Calculated properties

We ran hybrid DFT (HSE06) on FeIr₆Cu (#123) (-1.2% uniaxial deformation along [110]) and found that its magnetization M is 0.75 μB/atom. We ran CHGNet 0.3.0+D3(BJ) (machine-learned potential) on chalcopyrite copper indium sulfide (under 1.5 GPa) and found that its atomic volume is 20.3 Å3/atom. As measured, CuInS2 (I-42d) at ambient pressure has a volume of 21.20 Å³/atom (diffraction). We ran DFT (r2SCAN) on Cd₃Mg₂S₃Te₂ (#119) and found that its G_VRH is 16.17 GPa, its E_VRH is 43.82 GPa, its elastic stiffness coefficient c11 is 79.99 GPa, its elastic stiffness coefficient c12 is 30.68 GPa and its elastic stiffness coefficient c13 is 44.06 GPa. When Mg₂InN (#166) is calculated with BEEF-vdW, the min. optical phonon freq. at Γ (imag. as negative) is 44.41 cm⁻¹.